Calculated properties

compound	space group	case	functional	remark	result	measured
MgNi2Sb	Fm-3m	-	PET-OMat-S (machine-learned potential)	without LO-TO splitting	highest optical phonon frequency at Γ 270 1/cm	-
A15 V3Ir	Pm-3n	-	LDA	doubtful	DOS within ~0.2 eV of EF 0.738 states/eV per atom	-
Ti2Ni4SnGa	P4/mmm, no. 123	-	HSEsol	-	atomic volume 13.0 Å3/atom	-
PbIn2O4	Fd-3m, no. 227	-	PBEsol	-	atomic volume 15.1 Å3/atom	-
HfZrB4	P6/mmm, no. 191	-3% biaxial strain in the (10-10) plane	HISS	-	atomic volume 9.4 Å3/atom	-
FeCoNi6B4	Amm2, no. 38	at 12 GPa	r2SCAN	-	DOS within ~0.4 eV of EF 0.634 states/eV per atom; electron spin polarization in an energy window around EF -30.15 %; max. atomic spin moment ms 2.557 μB	-
alpha-As2Te3	-	-1.6% biaxial strain in the (100) plane	rev-vdW-DF2	-	atomic volume 28.2 Å3/atom	unstrained As2Te3 (C2/m): volume 28.47 Å³/atom (diffraction)
Ti2Ag3	I4/mmm	at 10 GPa	HSE06	-	calculated VBM–CBM gap 0.00 eV	-
GeSiO4	P-421m	+0.8% biaxial strain in the (100) plane	LAK	-	calculated VBM–CBM gap 3.94 eV	-
Nb3Cr5C4	P4mm, no. 99	spins ferromagnetic	optPBE-vdW	-	DOS within ~0.4 eV of EF 0.597 states/eV per atom; electron spin polarization in an energy window around EF 16.22 %; max. atomic spin moment ms 1.830 μB	-
Ga2AlAs2Sb	P3m1	-	HSE06	-	calculated smallest direct gap 0.237 eV	-
Sn2TeO5	P-421c, no. 114	-	r2SCAN	-	conduction-band effective mass 2.52 m_0	-
Pt2RuAl4	R3m, no. 160	-	r²SCAN+rVV10	-	atomic volume 14.8 Å3/atom	-
C2H6N10S2	P-1, no. 2	-	MACE-MPA-0+D3(BJ) (machine-learned potential)	-	G_VRH 9.40 GPa; Young's modulus E in the Hill approximation 24.90 GPa; ν_VRH 0.325	-
NaAgBaFeV2O8	P3m1, no. 156	-1% biaxial strain in the (0001) plane	r2SCAN	-	strain energy per atom 1.813 meV per atom; average in-plane stress (σxx + σyy)/2 (tensile > 0) -2.134 GPa	-
FePt2Ni8	C2/m, no. 12	-	EAM (force field)	without LO-TO splitting	highest optical phonon frequency at Γ 296 1/cm	-
Mn2Au3Al	P4mm, no. 99	-	PET-OMat-S (machine-learned potential)	-	wavenumber of the lowest-lying optical phonon at the Brillouin zone centre (negative if imaginary) 55.35 1/cm	-
CaV2O6	C2/m, no. 12	-1.5% uniaxial strain along [010]	MS0	-	calculated smallest direct gap 3.332 eV	-
CuAg3Zn2Si2S8	P1, no. 1	-1% uniaxial strain along [010]	MACE-MPA-0+D3(BJ) (machine-learned potential)	-	atomic volume 19.8 Å3/atom	-
BaPtIrSi2	I-4m2, no. 119	-	PBEsol	-	ΔEf -0.76 eV atom⁻¹	-
C10H8Br2Cl2N2Pt	P-1	at 4 GPa	HSE06+D3(BJ)	without LO-TO splitting	highest optical phonon frequency at Γ 3265 1/cm	-
Au3Ge	Imm2, no. 44	-	PBEsol	-	DOS within ~0.2 eV of EF 0.353 states/eV per atom; average band velocity magnitude at EF 7.728 10⁵ m/s; G_VRH 16.74 GPa; Young's modulus E in the Hill approximation 47.86 GPa; E − E(Pmmn) 10.20 meV per atom; ν_VRH 0.429	-
Ti2Co3Ga	R-3m	-	HSE06	-	DOS within ~0.2 eV of EF 0.553 states/eV per atom	-
GaAlBAs3	Cm, no. 8	-	LDA	-	mh* (harmonic average over directions) 0.178 m_0	-